Calculated properties

β-ZrSi, +0.75% strain applied along the [100] axis / HSE06 / V/N: 17.5 A^3/atom [experimental value: unstrained ZrSi (Cmcm): volume 17.49 Å³/atom (diffraction)]